DFT results

Within optB88-vdW, cubic Cu3IrIn8 (space group Pm-3m, No. 221) is found to have a K0 of 68 GPa.
trigonal LaHfSbO6 (space group P312, No. 149) (under biaxial strain of +1% in the (11-20) plane, other dimensions fixed) was studied in PBEsol0, where its computed minimum vertical band gap equals 5.783 eV and its median optical transition energy E_med equals 11.29 eV.
rhombohedral Sb4MnSe8 (space group R-3m, No. 166) was studied in rev-vdW-DF2, where its computed band gap equals 0.00 eV.
Within SCAN+rVV10, Sc3Sb2Te (space group C2/m) (C2/m order) (remark: doubtful: it includes the strain energy of another functional's geometry) is found to have a ΔHf of -1.14 eV per atom.
trigonal KFeO6Br (space group P312, No. 149) (under 5 GPa pressure) was studied in vdW-DF-C09, where its magnetic moment per atom equals 0.22 Bohr magnetons per atom.
SO2 (space group P42/mbc) was studied in rev-vdW-DF2, where its V/N equals 14.0 Å³ per atom. Measurements on SO2 (Aea2) find a volume of 18.45 Å³/atom (143 K, diffraction).
Within PET-OMat-S (machine-learned potential), rhombohedral Y2CoMoO6 (space group R-3, No. 148) (remark: not the ground state; doubtful: it relaxed to a cell whose proportions differ from the given one's by over 8%; without LO-TO splitting) is found to have a top zone-centre optical mode of 640 cm⁻¹.
LuCu6S8 (space group Fm-3m) was studied in SevenNet-l3i5 (machine-learned potential), where its ΔHf equals -0.32 eV per atom.